With DFT-LDA, we obtain for LaCuO3 (space group Pm-3m) (started as Pm-3m) a D(E) averaged from about 0.2 eV below to about 0.2 eV above EF of 0.229 states/eV per atom. With PBE0@PBE, we obtain for orthorhombic Si2N2O (space group Cmc2_1, #36) a calculated bandgap of 7.15 eV. With HSE06 hybrid DFT, we obtain for trigonal SiGe (space group P3m1, #156) a calculated minimum direct band gap of 1.564 eV. Calculations on hexagonal HfMoN2 (space group P-6, #174) (+3% uniaxial strain parallel to [0001]) with DFT (PBE) yield an atomic volume of 12.0 Å³/atom. Calculations on trigonal CaGaGeH (space group P3m1, #156) with DFT (PBE) yield a CBM effective mass of 0.21 m0. Calculations on monoclinic ScAlN2 (space group P2/m, #10) with DFT (PBEsol) yield an atomic volume of 9.8 Å³/atom. Calculations on Mg2CdZnO4 (space group Pm) (-1.6% biaxial strain in the (001) plane) with AM05 yield a hole effective mass (harmonic mean over directions) of 0.859 m0, a strain energy of 2.937 meV/atom and an average in-plane stress (tensile positive) of -2.283 GPa. Calculations on rhombohedral ZnTiCSe (space group R3m, #160) with SevenNet-l3i5 (machine-learned potential) yield an elastic tensor component C44 of 14.90 GPa. Calculations on Al3P2As (space group P3m1) with PET-OMat-S (machine-learned potential) (remark: without LO-TO splitting) yield an ω_max(Γ) of 427 cm^-1. With r2SCAN meta-GGA, we obtain for K2PdCl4 (space group P4/mmm) (+2.4% biaxial strain in the (100) plane) (remark: doubtful) a hole effective mass (harmonic mean over directions) of 2.940 m0. With DFT-LDA, we obtain for GeSi2O6 (space group C222) (-1% biaxial strain in the (001) plane) a calculated bandgap of 4.34 eV. Calculations on tetragonal La2AgAl (space group P4/mmm, #123) (at p = 6 GPa) with DFT (PBEsol) yield an average electron speed at the Fermi level of 3.535 10⁵ m/s. With DFT (PBEsol), we obtain for a two-dimensional crystal of GeSe (strained +1% along both in-plane axes) an ionization potential (IP) of 4.44 eV. With DFT (PBEsol), we obtain for trigonal PbAs2O6 (space group P-31m, #162) a crystal density of 6.538 g/cc, a nearest-neighbor distance averaged over all atoms of 1.932 angstrom, an a of 4.925 angstrom, a lattice parameter c of 5.478 angstrom and an average distance from the Pb site to its 6 nearest neighbors of 2.537 angstrom. As measured, PbAs2O6 (P-31m) has a density of 6.42 g/cm³ (288 K) and a = 4.87, c = 5.49 Å (PbSb2O6 type). Calculations on cubic HfAuAl (space group F-43m, #216) with optB88-vdW yield an E_f of -0.56 eV per atom. Calculations on hexagonal Al2SeS (space group P-6m2, #187) with DFT-LDA yield an atomic volume of 22.3 Å³/atom. With MACE-MPA-0 (machine-learned potential), we obtain for orthorhombic AuAlH4 (space group Cmmm, #65) (remark: doubtful: it includes the strain energy of another functional's geometry) an E_f of 0.17 eV per atom. Calculations on BaW6O18 (space group P6mm) (+1.5% biaxial strain in the (0001) plane) with DFT (PBEsol) yield an atomic volume of 14.9 Å³/atom. With r2SCAN meta-GGA, we obtain for monoclinic Mg2Cd6S3Se5 (space group Cm, #8) ((001) biaxial strain, ε∥ = +2%, ε⊥ = 0) a CBM effective mass of 0.15 m0. With HSE06@PBE, we obtain for tetragonal Pb3SnO4 (space group P4mm, #99) a calculated bandgap of 1.64 eV. With LAK, we obtain for cubic Ag2AuSn (space group F-43m, #216) an atomic volume of 21.0 Å³/atom. Calculations on orthorhombic Cs2AgTaS4 (space group Fddd, #70) (-1.5% uniaxial strain parallel to [100]) with PET-OMAD-S (machine-learned potential) yield an atomic volume of 31.2 Å³/atom. Experiment gives unstrained Cs2AgTaS4 (Fddd) a volume of 32.40 Å³/atom (diffraction). Calculations on tetragonal Zn4GeSiO8 (space group I-4, #82) (+1% uniaxial strain parallel to [110]) with r2SCAN meta-GGA yield a CBM effective mass of 0.32 m0. With PET-OMat-S (machine-learned potential), we obtain for Rb4Au7Sn2 (space group R-3m) (-0.75% uniaxial strain along [0001]) a strain energy of 0.259 meV/atom and a uniaxial stress (tension positive) of -0.350 GPa. Calculations on cubic K2SbNbO6 (space group Fm-3m, #225) with MACE-MPA-0 (machine-learned potential) yield a bulk modulus K of 149 GPa. With DFT (PBEsol), we obtain for Al2NP (space group P3m1) (+2% biaxial strain in the (0001) plane) a strain along the (0001) plane normal of -1.020 %. With PBE0@PBE, we obtain for orthorhombic CaMgF4 (space group Cmc2_1, #36) a calculated minimum direct band gap of 9.674 eV. Calculations on cubic ScAlO3 (space group Pm-3m, #221) with rigid-ion Morse (force field) yield a Debye temperature from elastic wave velocities of 805.4 K. Calculations on trigonal VSnSe2S2 (space group P3m1, #156) with PBE+D3(BJ) yield a D(E) averaged from about 0.2 eV below to about 0.2 eV above EF of 0.392 states/eV per atom, a degree of spin polarisation around EF of 75.03 % and a maximum local spin moment of 1.168 Bohr magnetons. Calculations on low quartz (SiO2) with DFT (PBEsol) (remark: doubtful) yield a hole effective mass (harmonic mean over directions) of 3.477 m0. Calculations on trigonal Ti2VCN2 (space group P-3m1, #164) (-1.6% uniaxial strain parallel to [0001]) with PET-MAD-S 1.6 (machine-learned potential) yield a strain energy of 2.581 meV/atom and a uniaxial stress (tension positive) of -5.485 GPa. With PBE+U, we obtain for monoclinic Ba2NiZn2F10 (space group C2/m, #12) a net magnetization of 0.00 μB per atom.